Formula & Space group & Case & measured & Theory & Remark & Result \\
\hline
C$_3$BrN & P2$_1$/m & - & - & r2SCAN+rVV10+SOC & - & E$_f$ 0.70 eV/atom \\
GaAl2As2Sb & I-4m2 & - & - & PET-MAD-S 1.6 (machine-learned potential) & - & volume per atom 25.0 Å3/atom \\
BaRh$_3$B$_2$ & P6/mmm & - & - & SevenNet-0 (machine-learned potential) & - & lowest zone-center optical phonon frequency (negative if imaginary) 67.62 cm⁻¹ \\
Pt5Li & P4/mmm & - & - & PBEsol & - & lowest zone-center optical phonon frequency (negative if imaginary) 45.54 cm⁻¹ \\
NbAgCo$_4$ & F-43m & - & - & HSE06 & doubtful & E$_f$ 0.00 eV/atom \\
BaPt$_2$P$_4$ & Immm & - & - & rMS-RPBEl & - & volume per atom 19.8 Å3/atom \\
AuHg2BSe2S2 & Pmn21 & - & - & PBEsol & - & volume per atom 21.7 Å3/atom \\
wurtzite indium monophosphide & - & under biaxial strain of -3% in the (10-10) plane & unstrained InP (F-43m): volume = 25.41 Å³/atom (diffraction) & Vashishta (force field) & - & volume per atom 25.0 Å3/atom \\
Au6Bi3Te2Se & Cm & - & - & PBEsol & - & E$_f$ -0.05 eV/atom \\
Rb2Li2PtO4 & C2/m & - & - & HSE06 & - & calculated minimum vertical band gap 3.048 eV \\
CoSi2 & P4/mmm & - & - & PBEsol & without LO-TO splitting & highest phonon wavenumber at q = 0 (without LO–TO splitting) 516 cm⁻¹ \\
NaTlCdS$_2$ & C2/m & - & - & r2SCAN & - & effective mass of electrons 0.25 m₀ \\
CaPtGe & P63/mmc & - & - & GAM & doubtful: it relaxed to a cell whose proportions differ from the given one's by over 8% & N(E) within ~0.2 eV of E$_F$ 0.485 states/eV per atom \\
α-rhombohedral elemental boron & - & under biaxial strain of +2.4% in the (0001) plane & unstrained B (R-3m): volume = 7.32 Å³/atom (diffraction) & PBEsol & - & volume per atom 7.5 Å3/atom \\
Ca$_2$N$_2$F & C2/c & under biaxial strain of -1% in the (001) plane & - & optB86b-vdW & - & N(E) within ~0.2 eV of E$_F$ 0.289 states/eV per atom \\
Al2CO & I-42d & - & - & MACE-MPA-0 (machine-learned potential) & without LO-TO splitting & highest phonon wavenumber at q = 0 (without LO–TO splitting) 815 cm⁻¹ \\
PtS & P42/mmc & - & a = 3.47, c = 6.11 Å (X-ray powder diffraction), density = 10.04 g/cm³ (cooperite, tetragonal) & r2SCAN & - & a 3.496 angstrom; c-axis lattice parameter 6.111 angstrom; density 10.10 g/cm3; nearest-neighbor distance averaged over all atoms 2.322 angstrom; minimum first-shell distance around Pt 2.322 angstrom; maximum first-shell Pt–neighbour separation r$_{max}$ 2.322 angstrom \\
Na2Ba2BiSb & P-4m2 & - & - & PBE0 & - & volume per atom 42.2 Å3/atom \\
Mo2W5 & R-3m & on the lattice of Ti2W5 & - & WC & - & calculated energy gap 0.00 eV \\
PbZn$_3$Te$_4$ & R3m & - & - & PBEsol & doubtful & relative permittivity ε$_r$ (electronic contribution, averaged over directions) 9.958; directionally averaged long-wavelength refractive index 3.156 \\
PbGe4S2Se3 & R3m & - & - & PET-OMAD-S (machine-learned potential) & - & lowest zone-center optical phonon frequency (negative if imaginary) 30.21 cm⁻¹ \\
ZrNbRu$_2$ & P4/mmm & - & - & HSE06 & - & E$_f$ -0.59 eV/atom \\
Cr3Si-type Nb$_3$Rh & - & +1% uniaxial deformation along [110] & unstrained Nb3Rh (Pm-3n): volume = 16.73 Å³/atom (diffraction) & r2SCAN+SOC & - & volume per atom 17.1 Å3/atom \\
P$_2$SSe$_2$ & R-3m & - & - & MACE-MPA-0+D3(BJ) (machine-learned potential) & - & E$_f$ 0.06 eV/atom \\